Calculated properties

Within DFT-r2SCAN, GeTa2Te4 (P21/c) is found to have a formation energy of -0.43 eV/atom.
Within DFT-r2SCAN, NpNi4Cd (F-43m) is found to have a formation energy of -0.22 eV/atom.
ZnPtF6 (R-3) was studied in DFT-r2SCAN, where its formation energy equals -1.96 eV/atom.
SmInSn2 (P4/mmm) was studied in DFT-r2SCAN, where its formation energy equals -0.53 eV/atom.
Sc4Sn3S12 (P2/m) was studied in DFT-r2SCAN, where its formation energy equals -1.33 eV/atom.
Within DFT-r2SCAN, Fr2GeH6 (R3m) is found to have a formation energy of -0.12 eV/atom.
Rb2FeTe2 (Ibam) was studied in DFT-r2SCAN, where its formation energy equals -0.85 eV/atom.
Li3Fe3Te2O12 (P1) was studied in DFT-r2SCAN, where its formation energy equals -1.59 eV/atom.
Within DFT-PBE, YGeTaO6 (P312) is found to have a formation energy of -2.66 eV/atom.
Within DFT-r2SCAN, Rb2Hg3F9 (P-3m1) is found to have a formation energy of -1.93 eV/atom.
Ni4GaGe (Pmc21) was studied in DFT-r2SCAN, where its formation energy equals -0.30 eV/atom.
Within DFT-r2SCAN, CrSeCl (R3m) is found to have a formation energy of -1.15 eV/atom.
Within DFT-PBE, IrIn (P63/mmc) is found to have a formation energy of 0.10 eV/atom.
Within DFT-r2SCAN, PtAgPb (Cmcm) is found to have a formation energy of -0.11 eV/atom.
BiHg3I3 (P31m) was studied in r²SCAN+rVV10, where its formation energy equals -0.24 eV/atom.
BaZn2BiSb (Pnma) was studied in r²SCAN+D3, where its formation energy equals -0.57 eV/atom.
Within DFT-r2SCAN, Al3BO6 (P31m) is found to have a formation energy of -2.94 eV/atom.
Within PBE0, Mg3B4O9 (C2/c) is found to have a formation energy of -2.65 eV/atom.
SrZn2 (P4/nmm) was studied in DFT-r2SCAN, where its formation energy equals -0.23 eV/atom.
Within r²SCAN+U, NiFeOF3 (P-421m) is found to have a formation energy of -2.17 eV/atom.
MnZrV2O8 (I-4) was studied in r²SCAN+U, where its formation energy equals -2.69 eV/atom.
Ag2MgSiSe4 (I-42m) was studied in r²SCAN+rVV10, where its formation energy equals -0.57 eV/atom.
Within r²SCAN+rVV10, Mn2FeSe3 (P63/mcm) is found to have a formation energy of -0.68 eV/atom.
Within DFT-r2SCAN, CsKTl2S4 (I422) is found to have a formation energy of -0.77 eV/atom.
Within DFT-r2SCAN, RhPb (P63/mmc) is found to have a formation energy of -0.14 eV/atom. In the lab, RhPb (P6/mmm) shows a formation enthalpy of -33 kJ/mol (high-temperature direct synthesis calorimetry).
Within DFT-HSE06, Ba2VSi2O7Br (P4bm) is found to have a formation energy of -2.92 eV/atom.
BaRuZnH6 (Fdd2) (no spin) was studied in DFT-r2SCAN, where its formation energy equals -0.33 eV/atom.
YNi4B4 (P42/nmc) was studied in DFT-r2SCAN, where its formation energy equals -0.45 eV/atom.
Within DFT-r2SCAN, Ni2ZnAl (P-3m1) is found to have a formation energy of -0.46 eV/atom.
CaCeGa4 (P6/mmm) was studied in DFT-r2SCAN, where its formation energy equals -0.67 eV/atom.
Within DFT-HSE06, BaSrMo2O8 (I-4) is found to have a formation energy of -2.57 eV/atom.
Within DFT-r2SCAN, LiMn2SnN (P4/mmm) is found to have a formation energy of -0.44 eV/atom.